Computed values

NaAcSbH (P-6m2), +2% uniaxial strain along [0001]
functional: SevenNet-l3i5+D3(BJ) (machine-learned potential)
remark: without LO-TO splitting
top optical phonon: 837 cm⁻¹

triclinic YSbSe₄ (No. 2), under 0.5 GPa pressure
functional: r2SCAN+D3(BJ)
remark: without LO-TO splitting
top optical phonon: 280 cm⁻¹

tetragonal RuPb₂ (No. 140), under 4.5 GPa pressure
functional: HSE06
remark: without LO-TO splitting
top optical phonon: 206 cm⁻¹

tetragonal Ba₄Hf₃O₁₀ (No. 139)
functional: PET-OMat-S (machine-learned potential)
remark: without LO-TO splitting
top optical phonon: 682 cm⁻¹

monoclinic SrPbCdO₂ICl (No. 8)
functional: PBEsol
remark: without LO-TO splitting
top optical phonon: 513 cm⁻¹

La3NOS2 (C2/m), +0.75% shear strain between [100] and [010]
functional: PBEsol
remark: without LO-TO splitting
top optical phonon: 530 cm⁻¹

tetragonal ordered Ba₀.₅Ca₀.₅Mg (No. 123)
functional: PBEsol
remark: without LO-TO splitting
top optical phonon: 182 cm⁻¹

orthorhombic Zr₃Co₄Ge₄ (No. 71), -2.4% biaxial strain parallel to (001), zero out-of-plane strain
functional: PBEsol
remark: without LO-TO splitting
top optical phonon: 338 cm⁻¹

cubic boron nitride (BN) (No. 216), +1.5% [110]/[001] shear strain
functional: r2SCAN
remark: without LO-TO splitting
top optical phonon: 1066 cm⁻¹
measured: unstrained BN (zinc blende (cubic), F-43m): highest zone-centre phonon = 1056 cm⁻¹ (Raman scattering)

trigonal Hf₃C₂P (No. 164)
functional: HSE06
remark: without LO-TO splitting
top optical phonon: 629 cm⁻¹

rhombohedral LiCa₂AgBr₆ (No. 146), +1.5% strain applied along the [11̄00] axis
functional: PBEsol
remark: without LO-TO splitting
top optical phonon: 235 cm⁻¹

Sn3Pb5O12 (P1), -0.5% biaxial strain in the (001) plane
functional: PBEsol
remark: without LO-TO splitting
top optical phonon: 606 cm⁻¹